Computed values

Q: What does r²SCAN+D3(BJ) give for In2Al2N3Sb (P3m1) (at 2 GPa)?
A: The DOS within ~0.2 eV of EF is 0.127 states/eV per atom.

Task: estimate the rVV10 result for Hf3VS8 (P-3m1) (+1% biaxial strain in the (0001) plane).
Answer: largest local magnetic moment (spin contribution) 1.153 μ_B, strain energy Es 1.973 meV per atom and mean biaxial stress (tension positive) 1.419 GPa

Q: What does r2SCAN give for cubic SrTiO3 (Pm-3m) (+2% biaxial strain in the (001) plane, other dimensions held)?
A: The conduction-band effective mass is 0.65 m0.
Measurements on SrTiO3 (Pm-3m) find an electron mass of 1.8 mₑ (roughly, a density-of-states mass, at light doping, below 9 K, from the electronic specific heat, on Nb-doped single crystals).

Q: What does PBE give for Au2SrSnO4 (P-3m1)?
A: The mass per unit volume is 7.642 g/cc, the average nearest-neighbor distance is 2.081 Å, the cell parameter a is 3.675 Å, the unit-cell edge length c is 12.34 Å and the average of the 6 shortest interatomic distances from the Sr site is 2.470 Å.

Task: estimate the PBE result for zinc-blende GaP (#216) (-1.2% biaxial strain in the (001) plane) (remark: without LO-TO splitting).
Answer: highest Γ-point phonon frequency 350 cm^-1
As measured, unstrained GaP (F-43m) has a highest zone-centre phonon of 366 cm⁻¹ (300 K, infrared reflectivity).

Q: What does PBE give for MnZnPI (#8)?
A: The net magnetization is 0.0 μB per atom.

Task: estimate the HSEsol result for Al2B2N3As (#187) (on the lattice of Al2B2N3P).
Answer: calculated lowest direct band-gap energy E_dir 0.160 eV

Task: estimate the PBEsol result for SnS (#187).
Answer: stiffness matrix element C13 47.78 GPa, stiffness matrix element C33 154.9 GPa, stiffness matrix element C44 21.49 GPa, Voigt-Reuss-Hill Poisson ratio ν_VRH 0.367, longitudinal wave speed cL in a polycrystal 3.642 km s⁻¹ and transverse wave speed cT in a polycrystalline solid 1.668 km s⁻¹
In the lab, SnS (Pnma) shows a Poisson's ratio of 0.37 (ultrasonic pulse echo), a longitudinal speed of sound of 3715 m/s (ultrasonic pulse echo) and a transverse speed of sound of 1701 m/s (ultrasonic pulse echo).